Computed values

compound	space group	case	measured	theory	remark	result
Ag1 Li2	R3m	-	-	PW91	-	volume 17.6 Å³/atom
Na2CaOF2	P4/mmm	+1% biaxial strain in the (001) plane	-	PBEsol	-	lowest ω_opt(Γ) (< 0 if imaginary) 106.4 cm⁻¹; mean high-frequency relative permittivity 2.297; isotropically averaged refractive index n(λ → ∞) 1.516; birefringence Δn (n_e − n_o) 0.054
cubic perovskite lead metastannate	-	under 9 GPa pressure	-	PBEsol	without LO-TO splitting	highest Γ-point phonon frequency 751 cm⁻¹
Mo1 Ti1	Cmmm	-	-	AM05	-	average DOS within approximately ±0.2 eV of the Fermi level 1.187 states/eV per atom; average band velocity magnitude at E_F 4.497 10⁵ m/s
Co1 Cu1	P-6m2	-	-	PET-OMat-S (machine-learned potential)	-	volume 11.3 Å³/atom
Hf2ZrTiO8	Pm	-3% biaxial strain in the (001) plane	-	PBEsol	-	a 5.534 angstrom; b-axis length 3.294 angstrom; c-axis lattice parameter 7.499 angstrom; ρ 8.004 g/cc; nearest-neighbor distance averaged over all atoms 2.031 angstrom; shortest Hf nearest-neighbour distance 2.048 angstrom
CuMnF6	P42nm	-	-	PBE+U	-	a 4.767 angstrom; c-axis lattice parameter 8.755 angstrom
Fe1 Ir1 Ni2	Pmm2	under 6 GPa pressure	-	PBE	-	volume 11.8 Å³/atom
Cl1 F1 Rb2	P4/mmm	-	-	HSE06	-	theoretical smallest direct gap 6.667 eV
antifluorite magnesium plumbide	-	-	volume 26.62 Å³/atom (diffraction)	CHGNet 0.3.0 (machine-learned potential)	-	volume 27.9 Å³/atom
Ga4AlP5	R3m	+6.75% shear strain between [11-20] and [1-100]	-	vdW-DF-C09	-	CBM effective mass 0.38 m₀
LiV2O4 spinel	-	-	-	RPBE	-	net magnetic moment μ 0.41 μB per atom